PBEsol run on SrCaCl4 (strontium calcium chloride) [No. 129], 2 + 2 superlattice finished: formation energy per atom = -2.50 eV atom⁻¹
HSE06 run on Ti2VSiC4 [No. 156] finished: formation energy per atom = -0.16 eV atom⁻¹
vdW-DF-cx run on InBiO4 (indium bismuth oxide) [No. 63] finished: formation energy per atom = -1.03 eV atom⁻¹
PET-MAD-S 1.6 (machine-learned potential) run on CuAt [F-43m] finished: formation energy per atom = -0.13 eV atom⁻¹
LDA run on Mo8Al3B [P422] finished: formation energy per atom = -0.01 eV atom⁻¹
MS2 run on intermetallic TiPtZn [No. 164] (remark: doubtful: it includes the strain energy of another functional's geometry) finished: formation energy per atom = -0.71 eV atom⁻¹
AM05 run on In2BP3 [No. 119] finished: formation energy per atom = 0.06 eV atom⁻¹
PBEsol run on WTi2O6 [C2] finished: formation energy per atom = -2.46 eV atom⁻¹
MS-B86bl run on intermetallic TiNiGa [No. 189] (remark: doubtful: it includes the strain energy of another functional's geometry) finished: formation energy per atom = -0.62 eV atom⁻¹
LDA run on Pb4HgSTe4 [R3m] finished: formation energy per atom = -0.33 eV atom⁻¹
HSE06 run on NbTaAg2Cs4Se8 [No. 22] finished: formation energy per atom = -1.10 eV atom⁻¹
SevenNet-0 (machine-learned potential) run on intermetallic HfTa2Al4 [No. 139] finished: formation energy per atom = -0.29 eV atom⁻¹
HSE06 run on tin sesquisulfide [No. 164] (remark: doubtful: it includes the strain energy of another functional's geometry) finished: formation energy per atom = -0.30 eV atom⁻¹ [experiment: Sn2S3 (orthorhombic, Pnma): formation enthalpy -263.6 kJ/mol (298 K)]
r2SCAN run on Cu2In2B (copper indium boride) [No. 71] finished: formation energy per atom = 0.36 eV atom⁻¹
LDA run on Cd4S3Te [No. 65] finished: formation energy per atom = -0.46 eV atom⁻¹
r2SCAN run on Hf4BN3 [No. 221] (remark: doubtful: two programs disagree under PBEsol) finished: formation energy per atom = -1.67 eV atom⁻¹
SevenNet-0 (machine-learned potential) run on intermetallic Nb2VMo [No. 225] finished: formation energy per atom = -0.07 eV atom⁻¹
LDA run on Ti2Si [P-62m] finished: formation energy per atom = -0.73 eV atom⁻¹
LDA run on intermetallic BaPtTlSn2 [No. 44] (remark: doubtful: it includes the strain energy of another functional's geometry) finished: formation energy per atom = -0.62 eV atom⁻¹
RPA@r²SCAN run on intermetallic Au2Ag3 [No. 12] finished: formation energy per atom = -0.05 eV atom⁻¹
rSCAN run on tetragonal indium monotelluride [No. 140] (remark: doubtful: it includes the strain energy of another functional's geometry) finished: formation energy per atom = -0.37 eV atom⁻¹ [experiment: formation enthalpy -71.2 kJ/mol (298.15 K, direct synthesis in a calorimetric bomb)]
r2SCAN run on Mg2IrCuN2 (magnesium iridium copper nitride) [No. 47] finished: formation energy per atom = -0.20 eV atom⁻¹
WC run on BaCaN4 (barium calcium nitride) [No. 5] (remark: doubtful: it includes the strain energy of another functional's geometry) finished: formation energy per atom = -0.62 eV atom⁻¹
PBEsol run on Zn2SnSiSb4 [I-4] finished: formation energy per atom = 0.02 eV atom⁻¹